Compound	Symmetry	Method	Remark	Result	experiment
Ag$_{2}$Cr$_{3}$(P$_{2}$S$_{6}$)S$_{4}$	C2, monoclinic	r2SCAN+rVV10	-	density ρ 3.58 g/cm³; energy above the convex hull of competing phases 94 meV atom⁻¹; E$_{coh}$ per atom 3.80 eV atom⁻¹	-
LuGaO$_{3}$	P6$_{3}$/mmc, hexagonal	HSE06	-	calculated band-gap energy 4.24 eV	-
BaSeO3	P21/m	PBE	-	net magnetic moment μ 0.00 Bohr magnetons per atom	-
HoMgIn	P-62m	r²SCAN	4f moments left out	net magnetic moment μ 0.00 Bohr magnetons per atom	-
CrGeVAsO$_{8}$	Imm2, orthorhombic	r²SCAN	-	cell volume per atom 9.5 A^3/atom	-
CeCoZn	Pnma, orthorhombic	r²SCAN	-	formation energy per atom -0.29 eV atom⁻¹	-
RbBaLaWO$_{6}$	F$\bar{4}$3m, cubic	r²SCAN	-	calculated band-gap energy 2.99 eV	-
ZrCoAl	Cmcm	r²SCAN	the magnetic order is undecided	highest magnetic moment on any atom 1.32 Bohr magnetons; magnetic polarization J 0.00 T; abs((N_↑ − N_↓)/(N_↑ + N_↓)) at E$_{F}$ 0.0 %; FM stabilisation energy against the most favourable competing order -2 meV per magnetic atom	-
TlCuZrS3	Cmcm	r²SCAN	-	calculated band-gap energy 0.89 eV	-
ScNiGa	Pnma, orthorhombic	r²SCAN	-	formation energy per atom -0.68 eV atom⁻¹	-
Cs2CrCl4	Cmce	PBE	-	density ρ 3.26 g/cm³; energy above the convex hull of competing phases 26 meV atom⁻¹; E$_{coh}$ per atom 3.24 eV atom⁻¹	-
hexagonal ditantalum nitride	P$\bar{3}$1m, trigonal	r²SCAN	-	formation energy per atom -1.03 eV atom⁻¹	formation enthalpy -270.7 kJ/mol (298.15 K, combustion bomb calorimetry)